{"formula": "Ta3Ti2HfN6", "sg": "Pmm2, orthorhombic", "xc": "DFT (PBE)", "d_max from Ti to its first coordination shell [Å]": 2.265}
{"formula": "ZrSiO4", "sg": "Cmmm", "xc": "CHGNet 0.3.0 (machine-learned potential)", "V/N [A^3/atom]": 11, "experiment": "ZrSiO4 (I41/amd): volume = 10.95 Å³/atom (diffraction)"}
{"formula": "Co3RuGe2Si2", "sg": "Cm, monoclinic", "xc": "DFT (PBEsol)", "calculated bandgap energy [eV]": 0.0}
{"formula": "InGaAs2", "sg": "P-4m2", "case": "on the lattice of InGaP2", "xc": "DFT (PBE)", "CBM effective mass [m_e]": 0.03}
{"formula": "ZnMg5O6", "sg": "P31m, trigonal", "case": "sheared by +2.25% between the [11-20] and [0001] axes", "xc": "DFT (PBEsol)", "calculated smallest direct gap [eV]": 2.779}
{"formula": "InCo2Sb", "sg": "P-6m2", "xc": "r2SCAN meta-GGA", "calculated bandgap energy [eV]": 0.0}
{"formula": "CdSnO2", "sg": "Imma", "xc": "PBE+D3(BJ)", "CBM effective mass [m_e]": 0.82}
{"formula": "AlCu2Ag", "sg": "Imm2, orthorhombic", "case": "-2.4% [001] uniaxial strain, lateral dimensions fixed", "xc": "DFT (PBEsol)", "average nearest-neighbor distance ⟨d_NN⟩ [Å]": 2.596, "shortest Ag–X distance (X in the first shell) [Å]": 2.636, "d_max from Ag to its first coordination shell [Å]": 2.778}
{"formula": "CoMnS2", "sg": "R-3m, rhombohedral", "case": "lattice fixed to that of FeCoS2", "xc": "DFT (PBEsol)", "density of states N(E) averaged over approximately E_F ± 0.2 eV [states/eV per atom]": 0.772, "avg. Fermi velocity v_F [10⁵ m/s]": 3.071, "spin polarization ratio near the Fermi energy [%]": -40.08, "highest spin moment of any atom [μB]": 3.591}
{"formula": "Al13Cr4Si4", "sg": "F-43m, cubic", "xc": "DFT (PBE)", "V/N [A^3/atom]": 15}
{"formula": "AgO", "sg": "I41/a, tetragonal", "case": "-1.5% equibiaxial strain in (100)", "xc": "DFT (PBEsol)", "strain-induced change in total energy [meV atom⁻¹]": 1.351, "avg. in-plane stress (+ = tension) [GPa]": -0.955}
{"formula": "Ba2TiTaO6", "sg": "P4/mmm", "xc": "SCAN", "density of states N(E) averaged over approximately E_F ± 0.2 eV [states/eV per atom]": 0.226}
{"formula": "TeI2", "sg": "P42/mnm, tetragonal", "xc": "r²SCAN+D3(BJ)", "unit-cell edge length a [Å]": 8.482, "c [Å]": 4.096, "crystallographic density D_x [g/cm3]": 4.299, "average nearest-neighbor distance ⟨d_NN⟩ [Å]": 2.987}
{"formula": "hexagonal V2N", "xc": "DFT-LDA", "density of states N(E) averaged over approximately E_F ± 0.2 eV [states/eV per atom]": 0.527}
{"formula": "AlCd2Ru", "sg": "Pm, monoclinic", "xc": "MACE-MPA-0 (machine-learned potential)", "bulk elastic modulus [GPa]": 56}
{"formula": "FeCrO3", "sg": "R32, rhombohedral", "case": "+2.25% equibiaxial strain in (11-20)", "xc": "DFT (PBE)", "unit-cell edge length a [Å]": 5.080, "c [Å]": 13.98, "crystallographic density D_x [g/cm3]": 5.079, "average nearest-neighbor distance ⟨d_NN⟩ [Å]": 1.958, "shortest Cr–X distance (X in the first shell) [Å]": 1.947, "d_max from Cr to its first coordination shell [Å]": 2.062, "experiment": "unstrained FeCrO3 (R-3c): density = 5 g/cm³"}
{"formula": "Ga2CuInO4", "sg": "P-6m2, hexagonal", "case": "sheared by +1.12% between the [0001] and [11-20] axes", "xc": "DFT (PBEsol)", "average nearest-neighbor distance ⟨d_NN⟩ [Å]": 1.972, "shortest O–X distance (X in the first shell) [Å]": 1.843, "d_max from O to its first coordination shell [Å]": 2.256}
{"formula": "Ge5Sn", "sg": "I-4m2, tetragonal", "xc": "GFN1-xTB (tight binding)", "V/N [A^3/atom]": 26}
{"formula": "TaLi2SbO6", "sg": "R3, rhombohedral", "xc": "MACE-MPA-0 (machine-learned potential)", "bulk elastic modulus [GPa]": 123}
{"formula": "tetragonal TiPbO3", "case": "+1.5% [110] uniaxial strain", "xc": "GW (G0W0@PBE)", "calculated bandgap energy [eV]": 3.8}
{"formula": "HfCd2O4", "sg": "Pbam, orthorhombic", "xc": "r2SCAN meta-GGA", "bulk elastic modulus [GPa]": 140}
{"formula": "CuCoFe2", "sg": "Cmmm, orthorhombic", "xc": "MACE-MPA-0 (machine-learned potential)", "VRH shear modulus G [GPa]": 62.19, "Young's modulus (Voigt–Reuss–Hill average) [GPa]": 165.3, "VRH Poisson's ratio": 0.329, "longitudinal sound velocity v_l (polycrystalline) [km s⁻¹]": 5.416, "speed of sound (shear waves, polycrystal) [km s⁻¹]": 2.735, "Debye temperature from elastic constants [K]": 402.2}
{"formula": "WSnSe5", "sg": "I4mm, tetragonal", "xc": "DFT (PBEsol)", "crystallographic density D_x [g/cm3]": 3.674, "average nearest-neighbor distance ⟨d_NN⟩ [Å]": 2.451, "unit-cell edge length a [Å]": 6.288, "c [Å]": 15.94, "Se-site bond length averaged over the 2 nearest neighbours [Å]": 2.661}
{"formula": "TaBaO3", "sg": "Pm-3m, cubic", "xc": "DFT (PBE)", "VRH Poisson's ratio": 0.279, "longitudinal sound velocity v_l (polycrystalline) [km s⁻¹]": 5.886, "speed of sound (shear waves, polycrystal) [km s⁻¹]": 3.260, "Debye temperature from elastic constants [K]": 449.1}
{"formula": "MgCaSi", "sg": "P4/nmm, tetragonal", "case": "lattice fixed to that of BaMgSi", "xc": "PET-OMAD-S (machine-learned potential)", "elastic stiffness constant C44 [GPa]": 23.53, "VRH Poisson's ratio": 0.105, "longitudinal sound velocity v_l (polycrystalline) [km s⁻¹]": 4.999, "speed of sound (shear waves, polycrystal) [km s⁻¹]": 3.321, "Debye temperature from elastic constants [K]": 359.0}
{"formula": "AlHf3N", "sg": "Cmcm, orthorhombic", "case": "+0.75% equibiaxial strain in (001)", "xc": "PET-OMat-S (machine-learned potential)", "V/N [A^3/atom]": 17}
{"formula": "ordered Ge0.25Si0.75", "sg": "Pm, monoclinic", "case": "-1.5% equibiaxial strain in (001)", "xc": "DFT (PBEsol)", "calculated bandgap energy [eV]": 0.2}
{"formula": "ZrNbN2", "sg": "P4/mmm", "xc": "rVV10", "density of states N(E) averaged over approximately E_F ± 0.2 eV [states/eV per atom]": 0.477, "avg. Fermi velocity v_F [10⁵ m/s]": 7.865}
{"formula": "ReHfS2Se2", "sg": "P-6m2, hexagonal", "case": "-2.4% equibiaxial strain in (0001)", "xc": "DFT-LDA", "density of states N(E) averaged over approximately E_F ± 0.2 eV [states/eV per atom]": 0.552}
{"formula": "ordered Sn0.25Si0.75", "sg": "R3m, rhombohedral", "case": "lattice fixed to that of GeSi3", "xc": "DFT (PBE)", "density of states at the Fermi level [states/eV per atom]": 0.026}
{"formula": "PbHgLi2", "sg": "P63/mmc, hexagonal", "xc": "PET-OMat-S (machine-learned potential)", "bulk elastic modulus [GPa]": 22}
{"formula": "TaSSe", "sg": "P63mc, hexagonal", "case": "P = 1 GPa", "xc": "r²SCAN+D3(BJ)", "unit-cell edge length a [Å]": 3.374, "c [Å]": 12.44, "crystallographic density D_x [g/cm3]": 7.905, "average nearest-neighbor distance ⟨d_NN⟩ [Å]": 2.504, "Ta-site bond length averaged over the 6 nearest neighbours [Å]": 2.525}